| Crystal | Space group | System | Functional | Theoretical band gap [eV] | experimental value |
|---|---|---|---|---|---|
| NaTe | P63/mmc | cell parameters taken from NaSe | GLLB-SC | 0.70 | - |
| SrCaS6 | P-4 | - | DFT (LDA) | 1.31 | - |
| MoB3 | C2/m | - | HSE03+SOC | 0.00 | - |
| LuTaO4 | P2/c | - | optB88-vdW | 4.31 | - |
| NbAl | Fd-3m | - | HSE12 | 0.00 | - |
| fluorite-type LaH2 | Fm-3m | biaxially strained by +3% in the (110) plane, cell otherwise fixed | DFT-PBEsol | 0.00 | unstrained LaH2 (Fm-3m): band gap = 0 eV (a metal, no gap) |
| HgSnSe | Cmme | -2% biaxial strain in the (001) plane | HISS+SOC | 0.00 | - |
| Ti3Se5Te | P3m1 | - | r2SCAN+rVV10 | 0.00 | - |
| BaAgSnSb | Cmcm | - | hybrid DFT (HSE06) | 0.00 | - |
| BeHgS2 | P-4m2 | - | hybrid DFT (HSE06) | 2.12 | - |
| MgVN2 | R-3m | - | MS1 | 0.00 | - |
| Sn3Si5GeC3 | Cm | under biaxial strain of -3% in the (001) plane | r2SCAN+D3(BJ)-ATM | 0.00 | - |